DFT results

PBEsol gives the (111) surface of PtIn2 (Fm-3m) (11.0 Å film) (remark: doubtful) a near-Fermi-level density of states (DOS, window half-width ≈ 0.2 eV) of 0.464 states/eV per atom. PBEsol gives a (111)-oriented slab of niobium-tin (Nb3Sn) (about 7 Å thick) a lattice parameter a of 5.897 Å, a mean distance to the closest neighbouring atom of 2.864 Å and a thickness excluding van der Waals radii of 5.452 Å. HSE06 predicts that rutile tin dioxide(100) surface (#136) (12.1 Å film) has an E_vac − E_VBM of 9.15 eV. In the lab, SnO2 (P42/mnm) shows an ionisation energy of 7.9 eV. PBE predicts that a sheet of VSe2 has a lattice parameter a of 3.348 Å and a thickness excluding van der Waals radii of 3.160 Å. PBE predicts that CHf5N4 (#71) has a near-Fermi-level density of states (DOS, window half-width ≈ 0.4 eV) of 0.269 states/eV per atom. PBEsol predicts that Si_C in CNTi2 (#123) (1 in 8) has a substitutional energy of 4.04 eV. PBE predicts that a (001)-oriented slab of Al2Cu3 (about 8 Å thick ({210} on the underlying cubic axes), with In for the outermost Al) has an electron work function of 4.18 eV. LDA predicts that CoFeNiPt (#99) (remark: doubtful) has a magnetic moment of 1.32 μB per atom. In experiments on Fe0.25Co0.25Ni0.25Pt0.25 (alloy, Fm-3m), the saturation moment per atom is 1.464 μB (magnetization isotherm at 50 K).